{"formula": "(100) LaOPZn surface", "sg": "P4/nmm, No. 129", "case": "8.0 Å slab", "xc": "DFT-HSE06", "electron affinity [eV]": 2.14}
{"formula": "Pb2Se3Sn", "sg": "P2/m, No. 10", "expt.": "Pb2Se3Sn (alloy, Fm-3m): band gap = 0.1 eV (film, doped, 2 K, infrared Landau-level magneto-spectroscopy)", "xc": "DFT-HSE06", "calculated widest band gap in the vicinity of the Fermi level [eV]": 0.300, "calculated HOMO-LUMO gap [eV]": 0.300}
{"formula": "Nb2AlC MAX phase", "sg": "P63/mmc", "case": "O substituting for C, 1 in 8", "xc": "SOGGA11", "remark": "doubtful: it includes the strain energy of another functional's geometry", "substitution energy E_sub [eV]": -0.19}
{"formula": "CaPtAl2", "case": "(11-20) film, about 9 Å thick (on the ordered crystal's own axes), with Ga for the outermost Al", "xc": "DFT-r2SCAN", "calculated band gap [eV]": 0.00}
{"formula": "(010) Br2Yb surface", "sg": "Pbca, No. 61", "case": "13.5 Å slab", "xc": "HISS", "calculated minimum direct band gap [eV]": 3.915}
{"formula": "(001) Se2Ti surface", "sg": "Fd-3m, No. 227", "case": "5.0 Å slab", "expt.": "Se2Ti (P-3c1): band gap = 0.11 eV (film, 2 layers, 10 K, ARPES)", "xc": "DFT-HSE06", "calculated minimum direct band gap [eV]": 1.533}
{"formula": "B6ScV2", "sg": "P6/mmm, No. 191", "case": "Mn-for-vanadium substitution (Mn_V), 1 out of 12", "xc": "DFT-r2SCAN", "remark": "doubtful: the cells may be in different spin or electronic states, so their differences needn't come from the stated change", "density of states within about 0.4 eV of the Fermi energy [states/eV per atom]": 0.239}
{"formula": "Br6InTl2Y", "sg": "R3, No. 146", "case": "Cd-for-In substitution (CdIn), 1 out of 4", "xc": "DFT-r2SCAN", "substitution energy E_sub [eV]": 0.95}
{"formula": "BiLi4Rb2Sb", "sg": "Pmm2, No. 25", "xc": "DFT-PBEsol", "calculated widest band gap in the vicinity of the Fermi level [eV]": 0.507, "calculated HOMO-LUMO gap [eV]": 0.507}
{"formula": "(010) Rh2O3(II)-type In2O3 surface", "case": "8.3 Å slab", "xc": "DFT-PBEsol", "specific surface energy [J m-2]": 1.42}
{"formula": "MgScCu2", "sg": "Fm-3m", "case": "Cd substituting for Mg, 1 in 8", "xc": "PET-OMAD-S (machine-learned potential)", "substitution energy E_sub [eV]": -0.05}
{"formula": "Pd4Pt5Rh", "sg": "P4/mmm, No. 123", "xc": "r²SCAN-L", "density of states within about 0.2 eV of the Fermi energy [states/eV per atom]": 1.842}
{"formula": "(11-20) CoNi2PtSi5 surface", "sg": "P3m1, No. 156", "case": "3.7 Å slab", "xc": "r²SCAN+rVV10", "total magnetic moment per atom [μB/atom]": 0.19}
{"formula": "Bi2UY", "sg": "P4/mmm, No. 123", "xc": "DFT-PBEsol", "remark": "doubtful", "alloy formation enthalpy from the Fm-3m parent compounds UBi and YBi [meV/atom]": 8.322}
{"formula": "Pd5Rh", "sg": "P4/mmm, No. 123", "xc": "vdW-DF-cx", "density of states within about 0.2 eV of the Fermi energy [states/eV per atom]": 2.033}
{"formula": "Ge4SiSn", "sg": "Cm, No. 8", "xc": "DFT-HSE06", "shortest distance between non-H atoms [Å]": 2.408}
{"formula": "Hf4BN3", "sg": "Pm-3m", "case": "neutral N vacancy, 32-atom cell", "xc": "DFT-r2SCAN", "average nearest-neighbor outward relaxation at the defect site [Å]": 0.068, "maximum atomic displacement in the host lattice [Å]": 0.080}
{"formula": "Br6MnV2", "sg": "C2/m, No. 12", "case": "free-standing 2D crystal, layer count 2", "xc": "HSE12", "remark": "not the ground state", "electron affinity [eV]": 2.58}
{"formula": "Co6Fe5Mn", "sg": "C2/m, No. 12", "case": "Cu-for-Co substitution (CuCo) (next to 6 Fe and 2 Mn), 1 out of 12", "xc": "DFT-r2SCAN", "substitution energy E_sub [eV]": 1.05}
{"formula": "SrCo2Ga3", "sg": "Cmcm", "case": "neutral Sr vacancy, 24-atom cell", "xc": "DFT-r2SCAN", "average nearest-neighbor outward relaxation at the defect site [Å]": -0.056, "maximum atomic displacement in the host lattice [Å]": 0.404}
{"formula": "BaCuPS4", "sg": "I-4", "case": "(100) surface, 13.5 Å film", "xc": "DFT-HSE06", "calculated minimum direct band gap [eV]": 3.393}
{"formula": "arsenopyrite-type RhSb2", "xc": "DFT-PBEsol", "ΔE_f [eV/atom]": -0.49}
{"formula": "Zr2TiGeO8", "sg": "I-4", "case": "Ga substituting for Ge, 1 in 4", "xc": "DFT-PBEsol", "substitution energy E_sub [eV]": 1.75}
{"formula": "PdPtSc2", "case": "(110) thin film, t ≈ 9 Å, outermost Pd atoms replaced with Li", "xc": "DFT-r2SCAN", "work function Φ [eV]": 3.69}